Computed values

## hexagonal GaSe (gallium monoselenide) (space group P63/mmc), (10-10) face, film 6.5 angstroms in thickness
PBE results
surface formation energy: 0.27 J m-2

## ZrSi2-type hafnium digermanide
r²SCAN results
near-Fermi-level density of states (DOS, window half-width ≈ 0.2 eV): 0.245 states/eV per atom

## tetragonal Ca3BN3 (space group P4/mmm)
PBEsol results
lattice parameter a: 3.521 Å
c: 8.063 Å
measured: a = 3.549, c = 8.214 Å (diffraction)

## NaCl-type stannous selenide, (001) face, film 12.0 angstroms in thickness
PBE results
⟨dNN⟩: 2.767 Å
film thickness (nucleus to nucleus): 9.032 Å
minimum interatomic distance: 2.762 Å

## monoclinic Ga2Al2GeO8 (space group C2/m)
PBEsol results
harmonic average of the effective mass of holes over crystal directions: 2.836 mₑ
shear modulus (VRH average): 90.03 GPa
VRH-averaged elastic modulus E: 229.3 GPa
ν_VRH: 0.274
polycrystalline longitudinal sound velocity: 7.697 km/s

## CsCl-type ScCu, (110) face, film 9.2 angstroms in thickness
PBE results
surface formation energy: 1.27 J m-2

## WMoGeSi3 (space group P4mm), under +2% of biaxial strain in the (001) plane
LDA results
lattice parameter a: 3.277 Å
c: 7.825 Å

## hexagonal CdS (cadmium monosulfide) (space group P63/mmc), (11-20) face, film 7.6 angstroms in thickness
r²SCAN+D3(BJ) results
remark: doubtful: it includes the strain energy of another functional's geometry
surface formation energy: 0.58 J m-2

## orthorhombic LiBiSeTe (space group Pmn21), (100) face, film 6.7 angstroms in thickness
LDA results
EA: 4.49 eV

## TiTaGe2Si2 (space group F222), (110) surface, 8.5 Å film
PBEsol results
surface formation energy: 2.34 J m-2

## cubic Ta3Cu (space group Pm-3m), (111) face, film 9.3 angstroms in thickness
r²SCAN results
remark: doubtful: it includes the strain energy of another functional's geometry
surface formation energy: 2.45 J m-2

## monoclinic LiInBr2I2 (space group P2/m), Ge(In), 1/4 substitution
PBE+D3(BJ) results
lattice parameter a: 6.666 Å
unit-cell parameter b: 4.044 Å
c: 6.837 Å
mean distance between the dopant and its 6 nearest neighbours: 2.801 Å
atomic volume change ΔΩ/Ω0: -1.557 %

## rhombohedral ordered AlP0.2As0.6Sb0.2 (space group R3m), (11-20) face, film 8.1 angstroms in thickness
revTPSS results
EA: 4.23 eV

## monoclinic Nb3AsP2 (space group Cm)
r²SCAN results
near-Fermi-level density of states (DOS, window half-width ≈ 0.4 eV): 0.230 states/eV per atom

## orthorhombic AlBN2 (space group Amm2)
GW (G₀W₀@PBE) results
calculated bandgap: 4.45 eV

## monoclinic ScInO3 (space group C2/m), (100) face, film 11.5 angstroms in thickness
CHGNet 0.3.0+D3(BJ) (machine-learned potential) results
surface formation energy: 1.02 J m-2

## Li2CdGeS4 (space group Pmn21)
PBEsol results
mass per unit volume: 3.248 g/cm3
⟨dNN⟩: 2.297 Å
lattice parameter a: 7.711 Å
unit-cell parameter b: 6.817 Å
c: 6.364 Å
average nearest-neighbor distance around Ge (CN = 4): 2.225 Å
measured: a = 7.737, b = 6.85, c = 6.369 Å (single crystal, 295 K, single-crystal X-ray diffraction, on the paper's own axes)

## monoclinic ordered ZrSnS3.5Se0.5 (space group Cm), Sn(S)^{0} (site 2 of 5), 24-atom supercell, referenced to the pure elements
r²SCAN results
formation energy: 1.30 eV

## rhombohedral ordered Sn0.25Si0.75C (space group R3m), (11-20) face, film 8.1 angstroms in thickness
r²SCAN results
calculated minimum direct band gap: 0.417 eV

## ilmenite cadmium metastannate, (11-20) face, film 8.2 angstroms in thickness
PBEsol results
calculated minimum direct band gap: 1.225 eV
measured: bulk CdSnO3 (ilmenite, R-3): band gap = 3.07 eV

## 3C-carborundum, (110) face, 6.2 Å thick hydrogen-passivated film
PBEsol results
slab thickness between the outermost non-H nuclei: 4.596 Å
minimum pair distance r_min (H atoms omitted): 1.867 Å

## 6R-calcium disilicide (space group R-3m), (11-20) face, film 3.9 angstroms in thickness
r²SCAN results
vacuum work function: 3.66 eV

## 3C-gallium monophosphide
PBE results
volume: 20.8 Å^3/atom
measured: volume = 20.24 Å³/atom (diffraction)

## trigonal Ir3Co7 (space group P3m1), Ni(Co) (site 6 of 7), 4.76% Ni substitution
PBEsol results
near-Fermi-level density of states (DOS, window half-width ≈ 0.4 eV): 1.135 states/eV per atom
degree of spin polarisation around EF: -22.89 %
maximum atom-resolved spin moment: 1.663 μB

## LuNbO4 (space group P2/c), (001) surface, 5.2 Å film
PBE results
EA: 3.48 eV

## orthorhombic B4P2AsSb (space group Pmm2)
r²SCAN results
lattice parameter a: 3.368 Å
unit-cell parameter b: 6.745 Å
c: 4.794 Å
mass per unit volume: 4.603 g/cm3
⟨dNN⟩: 2.031 Å
average nearest-neighbor distance around Sb (CN = 4): 2.210 Å

## tetragonal ordered Ga0.5Al0.5N (space group P4/mmm), (110) face, film 18.6 angstroms in thickness
BLYP results
remark: doubtful: it includes the strain energy of another functional's geometry
surface formation energy: 0.51 J m-2

## bcc wolfram
PBEsol results
near-Fermi-level density of states (DOS, window half-width ≈ 0.4 eV): 0.458 states/eV per atom
shear modulus (VRH average): 143.7 GPa
VRH-averaged elastic modulus E: 375.7 GPa
C11: 533.4 GPa
C12: 219.8 GPa
C44: 135.6 GPa
measured: shear modulus = 160.2 GPa (295 K, Voigt-Reuss-Hill average of ultrasonic elastic constants), Young's modulus = 407 GPa (bcc, 298 K), C11 = 512.6 GPa (single crystal, 293 K, ultrasonic), C12 = 198 GPa (bcc, single crystal, 298 K), C44 = 151.4 GPa (bcc, single crystal, 298 K)

## 3R-tungsten(IV) sulfide, nanosheet, 1L nanosheet
PBE+D3(BJ) results
cleavage energy: 0.55 J m-2

## hexagonal CoCu (space group P63/mmc)
PBEsol results
polycrystalline longitudinal sound velocity: 5.632 km/s
transverse acoustic velocity vT in polycrystalline form: 2.827 km/s
θD^el: 426.5 K

## tetragonal WPt (space group P4/mmm)
PET-MAD-S 1.6 (machine-learned potential) results
volume: 15.3 Å^3/atom

## orthorhombic ordered Mg0.25Cd0.25Zn0.5O (space group Amm2), Ga(Cd), 1/4 substitution
r²SCAN results
lattice parameter a: 3.331 Å
unit-cell parameter b: 7.845 Å
c: 8.106 Å
mean distance between the dopant and its 4 nearest neighbours: 1.878 Å
atomic volume change ΔΩ/Ω0: -1.862 %